Formula	Symmetry	System	experimental value	Theory	Remark	Result
ferric vanadate	F222	at the lattice parameters of FeNbO4	unstrained FeVO4 (P-1): ordered moment = 4.51 μB (for Fe, the largest of three sites, along the ellipse's major axis, at 2 K, by neutron diffraction)	DFT-HSE06	-	largest local magnetic moment (spin contribution) 4.147 Bohr magnetons
Co2Ni2GePb	P4mm	-	-	DFT-PBEsol	-	average volume per atom 13.5 Å³ per atom
chalcopyrite silver aluminium sulfide	-	under uniaxial strain of +2% in the [001] direction, other dimensions fixed	-	vdW-DF-C09	-	energy relative to the unstrained structure 2.054 meV/atom; uniaxial stress (+ tensile, − compressive) 1.555 GPa
PbRhF6	R-3	-	-	vdW-DF-cx	-	mean density of states in a window of roughly ±0.2 eV centred on E_F 0.854 states/eV per atom; spin polarization ratio near the Fermi energy -72.15 %; largest local magnetic moment (spin contribution) 0.548 Bohr magnetons
CsRbPb2STe2	Cm	+5.4% shear strain between [001] and [010]	-	DFT-r2SCAN	-	energy relative to the unstrained structure 2.647 meV/atom; stress in shear 0.344 GPa
In5AlP4As2	P3m1	+2.4% equibiaxial strain in (0001), other strain components zero	-	DFT-HSE06	-	wavenumber of the lowest-lying optical phonon at the Brillouin zone centre (negative if imaginary) 34.85 cm-1
YInOSe2	P4/nmm	-	-	DFT-PBEsol	without LO-TO splitting	highest Γ-point phonon frequency 488 cm-1
CaZnAsI	R-3m	-	-	PBEsol+D3(BJ)	-	m_h* (harmonic average over directions) 0.286 m_0
LaNi3Ag2	Cmmm	-	-	SG4	-	theoretical VBM–CBM gap 0.00 eV
Cs2Li3AgCl4I2	P1	-	-	DFT-r2SCAN	-	average volume per atom 32.3 Å³ per atom
ordered Mg0.75Hg0.25S	P-43m	under 1 GPa pressure	-	evGW@r2SCAN	-	theoretical VBM–CBM gap 3.91 eV
TaAu	P4/nmm	-	-	DFT-r2SCAN	-	wavenumber of the lowest-lying optical phonon at the Brillouin zone centre (negative if imaginary) 47.10 cm-1
alpha-oxygen	C2/m	under 3 GPa pressure	-	rVV10	-	wavenumber of the lowest-lying optical phonon at the Brillouin zone centre (negative if imaginary) 176.7 cm-1
Ge3Si3C2	Pmm2	at 6 GPa	-	DFT-r2SCAN	-	mean density of states in a window of roughly ±0.2 eV centred on E_F 0.028 states/eV per atom
PdNi2In	P4/mmm	-	-	DFT-PBEsol	-	average volume per atom 13.6 Å³ per atom
Zn4Sb2IBr	I-4	-	-	DFT-PBEsol	-	Θ_D (elastic) 176.3 K